When dhcp Al (P63/mmc) is calculated with r2SCAN, the lattice constant a is 2.812 Å and the lattice constant c is 9.325 Å. We ran optB88-vdW on a (11-20) slab of hexagonal ordered Hf0.5Zr0.5N (P-6m2) (4.7 Å thick film) and found that its work function is 3.87 eV. When a neutral Sn antisite on the Se site (next to 3 Ta) in trigonal SnTaSe4 (P-3m1) (calculated in a cell of 24 atoms) is calculated with PBE+D3(BJ), the mean outward shift of the defect site's first shell of neighbours is 0.070 Å and the largest shift of a host atom is 0.148 Å. When cubic Ca3AsBr3 (Pm-3m) is calculated with LDA, the shear modulus (Hill average) is 26.75 GPa, the Young's modulus (Hill average) is 66.45 GPa, the elastic constant C11 is 104.2 GPa, the elastic constant C12 is 12.29 GPa, the elastic constant C44 is 18.32 GPa and the Poisson's ratio (Hill average) is 0.242. We ran PET-OMat-S (machine-learned potential) on Zn-site Cd in rhombohedral ordered Mg0.5Zn0.5Sn0.5Ge0.5O3 (R3) (substitution level 1/4) and found that its substitution energy is 0.81 eV. When a (110) slab of tetragonal Ni4W (I4/m) (8.0 Å thick film) is calculated with PBEsol, the work function is 4.67 eV. When monoclinic GeSi2N4 (Pm) is calculated with r2SCAN, the calculated widest gap near the Fermi level is 4.096 eV and the calculated gap between filled and empty levels is 4.096 eV. We ran PBE+D3(BJ) on TaPt3S2Se6 (Pm) and found that its lattice constant a is 8.229 Å, its lattice constant b is 3.613 Å and its lattice constant c is 8.260 Å. When a sheet of 4H-SnS2 (P63mc) (2 layers) is calculated with r²SCAN+rVV10, the calculated smallest direct gap is 1.984 eV. Measurements on bulk SnS2 (P-3m1) find a smallest direct gap of 2.88 eV (optical measurement). We ran r2SCAN on a neutral V vacancy in C15 ZrV2 (Fd-3m) (24-atom cell) (remark: doubtful) and found that its mean outward shift of the defect site's first shell of neighbours is -0.105 Å. We ran PBE on Sb substituting for Te in a sheet of GaTe (1 in 18) (remark: doubtful) and found that its work function is 5.05 eV. We ran PBE on a neutral Ge vacancy (site 4 of 5) in monoclinic ordered Ge0.3125Si0.6875 (Pm) (32-atom simulation cell, Si-rich chemical potentials) (remark: doubtful: it includes the strain energy of another functional's geometry) and found that its defect formation energy is 2.98 eV. When a freestanding sheet of orthorhombic germanium monosulfide (Pnma) (3-layer-thick film) is calculated with PBE0@PBE, the calculated smallest direct gap is 2.655 eV. Experimentally, bulk GeS (Pnma) has a smallest direct gap of 1.59 eV (single crystal, 295 K, photoreflectance). When hexagonal ordered Ta0.5Nb0.5N (P-6m2) is calculated with PET-OMAD-S (machine-learned potential), the volume is 10.4 Å³ per atom. We ran PBE on BeCdSn2P4 (I-4) and found that its mean electron mass is 0.10 electron masses. We ran r2SCAN on monoclinic H4CoO2Cl2 (C2/m) and found that its calculated widest gap near the Fermi level is 1.522 eV and its calculated gap between filled and empty levels is 1.522 eV. We ran PET-OMAD-S (machine-learned potential) on orthorhombic NbTa2Si6 (C222) and found that its lowest optical phonon at the zone centre (negative if imaginary) is 121.7 cm⁻¹. When a (100) slab of monoclinic ordered Pd2Ge0.5Si0.5 (C2/m) (6.6 Å thick film) is calculated with PET-OMAD-S (machine-learned potential) (remark: doubtful), the surface energy is 1.16 J/m². When monoclinic ordered In0.5Al0.25Ga0.25P (Cm) is calculated with HSE06@PBE, the calculated band gap is 1.98 eV. As measured, In0.5Al0.25Ga0.25P (alloy, F-43m) has a band gap of 2.25 eV (disordered alloy, at direct-indirect crossover composition). We ran LAK on Mn-site Fe in monoclinic MnLiKO2 (C2/m) (substitution level 1/6) and found that its calculated widest gap near the Fermi level is 1.129 eV and its calculated gap between filled and empty levels is 1.129 eV. We ran PW91 on the (100) surface of LaSbTe (P4/nmm) (11.1 Å film) (remark: doubtful: it includes the strain energy of another functional's geometry) and found that its surface energy is 0.78 J/m². When a neutral Si vacancy (next to 7 Co, 5 Ge and 1 Si) in monoclinic ordered CoGe0.5Si0.5 (P21) (calculated in a cell of 32 atoms) is calculated with PBEsol, the mean outward shift of the defect site's first shell of neighbours is -0.009 Å and the largest shift of a host atom is 0.157 Å. We ran PW91 on a freestanding sheet of rhombohedral ordered InTe0.5Se0.5 (R3m) (number of layers: 1) and found that its hole mass (harmonic mean over directions) is 0.224 m_e. When a neutral S vacancy in hexagonal tungsten disulfide (WS2) (P63/mmc) (24-atom simulation cell, S-rich chemical potentials) is calculated with LDA+SOC (remark: doubtful: it includes the strain energy of another functional's geometry), the defect formation energy is 3.53 eV. We ran PBEsol on a neutral Zr vacancy in rhombohedral ordered Zr0.5Ti0.5N (R-3m) (pure-element reservoirs, 28-atom supercell) and found that its defect formation energy is 2.90 eV. When Hf2ZrAl (Pmm2) is calculated with r2SCAN, the volume is 20.9 Å³ per atom. When C-site B (site 4 of 4) in rhombohedral Si3C2 (R3m) (B doping level: 6.25%) is calculated with GFN1-xTB (tight binding), the density of states within about 0.4 eV of the Fermi level is 0.101 states/eV per atom. We ran PBE on Ba2CaHf2ZrO9 (Amm2) and found that its volume is 14.7 Å³ per atom. When FeCo3Si4 (R3) is calculated with PET-OMat-S (machine-learned potential), the volume is 10.9 Å³ per atom. When Ta4Nb3MoC6 (Pm) is calculated with PET-OMat-S (machine-learned potential), the bulk modulus is 264 GPa. We ran MACE-MPA-0 (machine-learned potential) on SnPb5S4Se2 (Cmmm) and found that its bulk modulus is 48 GPa. We ran LDA on substitutional Au in cubic copper (Cu) (Fm-3m) (substitution level 1/27) and found that its density of states within about 0.4 eV of the Fermi level is 0.285 states/eV per atom.